Computed values

DFT-LDA gives Ca2CdSb [Amm2, No. 38] (in the Ca2GaSb lattice) a density of states N(E) averaged over approximately E_F ± 0.2 eV of 0.277 states/eV per atom and a ⟨v_F⟩ of 4.557 10⁵ m/s. r2SCAN+rVV10 gives Ge2SbGaS5 [P3m1] (remark: doubtful: the gap is so narrow that the bands may be inverted) an electron effective mass m* of 0.27 m_e. MACE-MPA-0 (machine-learned potential) gives LuYAl2O6 [P4/mmm] (at 20 GPa) an average volume per atom of 9.2 A^3/atom. DFT (PBE) gives Zr3CN2 [C2/m, No. 12] (44% unlike-species pairs, C2/m ordering) a density of states N(E) averaged over approximately E_F ± 0.4 eV of 0.289 states/eV per atom. optB88-vdW predicts that Ni2InSn [P4mm, No. 99] (at 4 GPa) has a density of states N(E) averaged over approximately E_F ± 0.2 eV of 0.373 states/eV per atom and a ⟨v_F⟩ of 6.250 10⁵ m/s. DFT-LDA predicts that Ca2NBr (calcium nitride bromide) [R-3m, No. 166] ((0001) plane strained biaxially by +2.25%, remaining dimensions unchanged) has a ΔE vs. the undeformed cell of 10.17 meV/atom and a half-trace of the in-plane stress tensor (compression negative) of 3.586 GPa. PET-OMat-S (machine-learned potential) gives CdCoS2 [R3m] an average volume per atom of 21.8 A^3/atom. In experiments on unstrained LuB2 (P6/mmm), the volume is 11.26 Å³/atom (diffraction). DFT (r2SCAN) gives AlB2-type lutetium diboride (-1.5% (0001) biaxial strain) an average volume per atom of 10.9 A^3/atom. Measurements on NaFeF3 (Cmcm) find a volume of 11.95 Å³/atom (300 K, diffraction). DFT (PBE) gives NaFeF3 (sodium iron trifluoride) [Cmcm, No. 63] (spin-unpolarized) an average volume per atom of 11.1 A^3/atom. DFT (PBE) gives Pb2HfSnO6 [P4/mmm] a crystal density of 9.433 g/cm³, an average nearest-neighbor distance ⟨d_NN⟩ of 2.230 Å, an a-axis length of 4.156 Å, a lattice parameter c of 8.232 Å and a Sn-site bond length averaged over the 6 nearest neighbours of 2.064 Å. DFT (PBE) predicts that LuFe2B2 [I4/mmm, No. 139] has a density of states N(E) averaged over approximately E_F ± 0.2 eV of 0.533 states/eV per atom, a spin polarization ratio near the Fermi energy of -11.88 % and a highest spin moment of any atom of 1.520 Bohr magnetons. DFT (r2SCAN) predicts that HfV3O8 [Pmmm, No. 47] (in the TiV3O8 lattice) has a density of states N(E) averaged over approximately E_F ± 0.4 eV of 0.433 states/eV per atom, a spin polarization ratio near the Fermi energy of 99.51 % and a highest spin moment of any atom of 1.143 Bohr magnetons.